DFT results

Task: estimate the r2SCAN, at 300 K with vibrations result for rhombohedral TmB2C (space group R-3m).
Answer: equilibrium volume at 300 K (r2SCAN + phonons) 10.99 A^3/atom

Task: estimate the r2SCAN result for the (10-14) surface plane of LiWN$_2$ (space group P6$_3$/mmc).
Answer: surface energy per unit area 1.1 J m-2

Task: estimate the r2SCAN result for the (01-12) surface of Na4Tl4Al6Si6O24BrF (space group R3) (remark: may be polar).
Answer: surface energy per unit area 1.2 J m-2

Task: estimate the HSE06 result for Bi$_{12}$GeO$_{20}$ (space group I23).
Answer: V/N 16 A^3/atom
As measured, it has a volume of 15.82 Å³/atom (diffraction).

Q: What does r2SCAN give for MoNiB (space group Pnma)?
A: The enthalpy of formation is -0.4 eV atom⁻¹.

Q: What does r2SCAN give for the (10-17) surface plane of ScGaO$_3$ (space group R-3)?
A: The surface energy per unit area is 1.3 J m-2.

Task: estimate the an independent-particle absorption spectrum (r2SCAN+rVV10, shifted to HSE06's gap) result for MgP$_4$Te (space group Pmn2$_1$).
Answer: calculated energy of the absorption threshold above the fundamental gap 0.09 eV, birefringence (λ = 589 nm) 0.413 and real part of the complex refractive index at 589 nm 3.63

Q: What does HSE06 give for Mo$_8$BS$_{16}$Br$_3$ (space group P-3)?
A: The calculated E$_{gap}$ is 1.5 eV.

Task: estimate the r2SCAN+U result for CoCrB$_2$O$_6$ (space group C2/c).
Answer: ρ 4.57 g/cm3 and signed distance to the hull of all other phases (positive above) 112 meV per atom

Q: What does HSE06+D3 give for iodine(III) chloride (space group P2$_1$2$_1$2$_1$)?
A: The enthalpy of formation is -0.3 eV atom⁻¹.
In the lab, ICl3 (P-1) shows a formation enthalpy of -89.5 kJ/mol (298 K).

Q: What does r2SCAN give for MgTaN$_2$ (space group P6$_3$/mmc) (treated as non-magnetic)?
A: The ρ is 9.41 g/cm3, the cohesive energy E$_c$ is 6.08 eV atom⁻¹ and the density of states at the Fermi level is 0.53 per eV per atom.

Task: estimate the r2SCAN result for Li$_2$Zr$_2$Rh$_2$TlSb (space group P-4m2).
Answer: calculated direct band gap 1.42 eV and calculated energy gap including spin-orbit interaction 1.22 eV

Task: estimate the r2SCAN+rVV10 result for the (11-20) surface plane of LuHf$_7$NiRh$_4$Ir$_3$Bi$_8$ (space group R3m) (treated as non-magnetic).
Answer: surface energy per unit area 2.0 J m-2

Q: What does r2SCAN give for triclinic AlGaOs3Si3 (space group P-1)?
A: The modulus of rigidity (G) is 126 GPa and the tensile modulus is 317 GPa.

Task: estimate the optB86b-vdW result for Ti$_3$Nb$_3$W$_2$O$_{16}$ (space group C2/m).
Answer: V/N 11 A^3/atom

Task: estimate the HSE06 result for Cu$_2$ZnSiSeS$_3$ (space group Cm).
Answer: V/N 19 A^3/atom